We ran LDA on alpha-tin (remark: without LO-TO splitting) and found that its highest-frequency Γ mode without LO–TO splitting is 188 cm-1. Experiment gives Sn (alpha (diamond cubic), Fd-3m) a highest zone-centre phonon of 196.7 cm⁻¹ (film, 300 K, Raman mapping).

We ran PBEsol on intermetallic Ce3In (Pm-3m) (-0.75% biaxial strain in the (110) plane) and found that its average DOS within approximately ±0.2 eV of the Fermi level is 3.281 states/eV per atom, its average electron speed at the Fermi level is 1.238 10⁵ m/s, its spin polarization near EF is 32.10 %, its maximum atom-resolved spin moment is 0.541 Bohr magnetons, its energy difference ΔE with respect to the unstrained lattice is 1.393 meV atom⁻¹ and its mean in-plane stress (negative in compression) is -0.862 GPa.

We ran PBE on Ga2Al2P3As (R3m) and found that its second-order elastic constant C33 is 155.1 GPa and its second-order elastic constant C44 is 41.23 GPa.

We ran PBE on intermetallic PtAgCuAl (Pmmm) (+1% biaxial strain in the (001) plane) and found that its average DOS within approximately ±0.2 eV of the Fermi level is 0.384 states/eV per atom, its average electron speed at the Fermi level is 6.795 10⁵ m/s, its energy difference ΔE with respect to the unstrained lattice is 1.994 meV atom⁻¹ and its mean in-plane stress (negative in compression) is 2.022 GPa.

We ran r²SCAN on NbSb2 (C2/m) (+0.8% biaxial strain in the (010) plane) (remark: doubtful) and found that its average DOS within approximately ±0.2 eV of the Fermi level is 0.132 states/eV per atom.

We ran LDA on Si5C4Ge (P3m1) (at 12 GPa) (remark: doubtful: the cell's symmetry or starting geometry may have kept it from a lower structure) and found that its average DOS within approximately ±0.2 eV of the Fermi level is 0.171 states/eV per atom.

We ran r²SCAN on intermetallic HfW (Pm-3m) and found that its crystallographic density Dx is 16.45 g/cm³, its nearest-neighbor distance averaged over all atoms is 2.875 Å, its unit cell dimension a is 3.320 Å and its minimum nearest-neighbour distance for W is 2.875 Å.

When Ca3VO4F (I4/mcm) is calculated with PBE+U, the magnetization M is 0.2 μ_B/atom.